Computed values

With r²SCAN, we obtain for cubic double perovskite Ba₂O₆ScTa an energy released on reacting with solid Si of 0.52 eV per Si atom and a first-stage gravimetric Si uptake capacity of 8.7 %. Calculations on rhombohedral BiIn₂O₆Rb (R-3) with r²SCAN yield an E_form of -1.52 eV per atom. With r2SCAN+rVV10, we obtain for natroxalate (C₂Na₂O₄) a total magnetic moment per atom of 0.00 Bohr magnetons per atom. With r²SCAN, we obtain for monoclinic ClF₂HgK (Pm) a total magnetic moment per atom of 0.00 Bohr magnetons per atom. With the learned potential PET-OMATPES, at its own relaxed structure and not DFT's, we obtain for MnRu2P2 (I4/mmm) a MLIP-relaxed volume of 14.46 Å^3/atom, a formation energy ΔE_f predicted by a machine-learned interatomic potential (MLIP) for its own relaxed structure of -0.584 eV per atom and a ML-predicted energy above hull at the ML-relaxed geometry of 78 meV/atom. Calculations on MgNiGa (Cmcm) with r²SCAN yield a theoretical band gap of 0.00 eV. With r2SCAN+U, we obtain for monoclinic Fe₂Mn₄O₇Zn (C2) a cell volume per atom of 10.6 Å^3/atom. Calculations on tetragonal B₂GeMo₅ (I4/mcm) with r²SCAN yield a total magnetic moment per atom of 0.00 Bohr magnetons per atom. With r²SCAN, we obtain for hexagonal HgS₂Ta (P6₃/mmc) a theoretical band gap of 0.00 eV. Calculations on AgScSe2 (I41md) with r2SCAN+rVV10 yield a total magnetic moment per atom of 0.00 Bohr magnetons per atom. With PBE, we obtain for cubic N₂P (Pa-3) a K_0 of 173 GPa. With r²SCAN, we obtain for tetragonal K₂O₆RuTa (P4/mmm) a formation energy ΔE_cp relative to the most competing phases of 23 meV/atom. With r²SCAN, we obtain for Li3Cu2As2 (R-3m) a cell volume per atom of 15.4 Å^3/atom. Calculations on monoclinic CoF₃ (C2/c) (transition: Néel) with r2SCAN+U fit to orders yield a MFA antiferromagnetic transition temperature T_N by energy-mapping analysis of 523 K, a Weiss temperature θ from a fit to spin-configuration energies of -565 K, a magnon bandwidth from energy mapping of 69 meV and a magnon velocity from energy mapping of 22.7 km s⁻¹. With HSEsol, we obtain for hexagonal ordered Ba₁.₅Ca₁.₅PS₂ (P-62m) a theoretical smallest valence-to-conduction band separation at the same k-point of 1.48 eV and a volumetric mass density of 3.69 g/cm^3. In the lab, NbSn2 (Fddd) shows a band gap of 0 eV (a metal, no gap). Calculations on hexagonal NbSn₂ (P6₂22) with r²SCAN yield a theoretical band gap of 0.00 eV.